Calculated properties

In experiments on KAlF4 (P4/mbm), the volume is 13.06 Å³/atom (diffraction). With SCAN, we obtain for KAlF4 (I-4m2) a volume of 14.9 Å³ per atom. Calculations on Cd6SSe5 (P3m1, trigonal) with vdW-DF-cx yield a volume of 28.5 Å³ per atom. Calculations on Ta3WC4 (C2/m) with PET-OMAD-S (machine-learned potential) yield a volume of 10.8 Å³ per atom. Experimentally, unstrained WSi2 (I4/mmm) has a volume of 13.48 Å³/atom (diffraction). Calculations on C11b tungsten disilicide (uniaxial strain ε = -2.4% along [110]) with PET-OMAD-S (machine-learned potential) yield a volume of 13.2 Å³ per atom. Calculations on HfMo4N5 (C2/m) with DFT (PBEsol) yield a volume of 10.3 Å³ per atom. As measured, unstrained HgSe (F-43m) has a volume of 27.98 Å³/atom (diffraction). Calculations on tiemannite (mercuric selenide) ((111) biaxial strain, ε = -2.4%) with PET-MAD-S 1.6 (machine-learned potential) yield a volume of 29.1 Å³ per atom. As measured, unstrained TaN (P-62m) has a volume of 11.34 Å³/atom (diffraction). Calculations on tantalum mononitride (P-62m, hexagonal) ((10-10) biaxial strain, ε = -1.5%) with DFT (PBE) yield a volume of 11.3 Å³ per atom. Calculations on NbTaScLuO8 (P2, monoclinic) ((010) biaxial strain, ε = +1.5%) with DFT (PBE) yield a volume of 12.4 Å³ per atom. With PET-MAD-S 1.6 (machine-learned potential), we obtain for GePbCSn (Pmm2, orthorhombic) (remark: doubtful: it relaxed to a cell whose proportions differ from the given one's by over 8%) a volume of 23.4 Å³ per atom. With SCAN, we obtain for Sn2Si2CGe3 (R3m, rhombohedral) (at a pressure of 3 GPa) a volume of 21.2 Å³ per atom. With PET-OMat-S (machine-learned potential), we obtain for AlIn6P3Sb4 (R3m, rhombohedral) (at a pressure of 0.5 GPa) a volume of 30.8 Å³ per atom. Experimentally, CdS (F-43m) has a volume of 24.81 Å³/atom (diffraction). With r2SCAN meta-GGA, we obtain for cadmium sulphide (P6_3/mmc, hexagonal) a volume of 20.7 Å³ per atom. In experiments on Sc (P63/mmc), the volume is 24.81 Å³/atom (diffraction). With r2SCAN meta-GGA, we obtain for hcp Sc (P63/mmc) a volume of 25.0 Å³ per atom. With MACE-MPA-0 (machine-learned potential), we obtain for FePtNi2 (P3m1) a volume of 12.8 Å³ per atom. With DFT (PBEsol), we obtain for W2Si (I4/mcm, tetragonal) a volume of 14.3 Å³ per atom. Experiment gives NiAs (P63/mmc) at ambient pressure a volume of 14.07 Å³/atom (diffraction). Calculations on niccolite (nickel arsenide) (at a pressure of 5 GPa) with PET-OMat-S (machine-learned potential) yield a volume of 13.9 Å³ per atom.